Simulation summary

## ordered Cd0.4Zn0.6Se in I-4m2, No. 119
r2SCAN results
lattice constant a: 4.116 Å
lattice constant c: 29.56 Å
density: 5.410 g/cm³
mean distance to the nearest neighbour: 2.518 Å

## C2H6Zn in P21/c, No. 14, P = 1 GPa
r2SCAN+D3(BJ) results
lattice constant a: 6.654 Å
lattice constant b: 6.877 Å
lattice constant c: 7.621 Å
density: 2.071 g/cm³
mean distance to the nearest neighbour: 1.184 Å
shortest distance from Zn to its first shell of neighbours: 1.925 Å

## GeNiTi half-Heusler, +1.6% uniaxial strain parallel to [111]
HSE06 results
lattice constant a: 5.621 Å
density: 6.705 g/cm³
mean distance to the nearest neighbour: 2.425 Å
shortest distance from Ni to its first shell of neighbours: 2.425 Å
longest distance from Ni to its first shell of neighbours: 2.461 Å
mean transverse strain: -0.362 %
measured: unstrained GeNiTi (NiTiSi type, Pnma): density 7.11 g/cm³ (293 K, X-ray density, X-ray diffraction)

## Cu5InZn4 in P4/mmm, No. 123, +0.8% uniaxial strain parallel to [110]
r2SCAN results
lattice constant a: 3.035 Å
lattice constant c: 14.45 Å
density: 8.661 g/cm³
mean distance to the nearest neighbour: 2.558 Å
shortest distance from In to its first shell of neighbours: 2.779 Å
longest distance from In to its first shell of neighbours: 3.113 Å

## Pt3V2 in Immm, No. 71
r2SCAN results
lattice constant a: 2.710 Å
lattice constant b: 3.826 Å
lattice constant c: 13.82 Å
density: 15.92 g/cm³
mean distance to the nearest neighbour: 2.663 Å
shortest distance from Pt to its first shell of neighbours: 2.656 Å

## Li2MgS4Si in I-4, No. 82, -2% (001) biaxial strain
HSE06 results
lattice constant a: 5.473 Å
lattice constant c: 10.62 Å
density: 2.030 g/cm³
mean distance to the nearest neighbour: 2.240 Å
shortest distance from Si to its first shell of neighbours: 2.126 Å
longest distance from Si to its first shell of neighbours: 2.126 Å

## PtCoO2 in R-3m
r2SCAN results
lattice constant a: 2.822 Å
lattice constant c: 17.80 Å
density: 11.61 g/cm³
mean distance to the nearest neighbour: 1.921 Å
shortest distance from O to its first shell of neighbours: 1.894 Å
longest distance from O to its first shell of neighbours: 2.000 Å
measured: a = 2.823, c = 17.808 Å (delafossite, hexagonal setting, powder XRD)

## TiWO5 in Amm2
r2SCAN results
lattice constant a: 3.762 Å
lattice constant b: 3.803 Å
lattice constant c: 12.72 Å
density: 5.689 g/cm³
mean distance to the nearest neighbour: 1.882 Å
shortest distance from Ti to its first shell of neighbours: 1.881 Å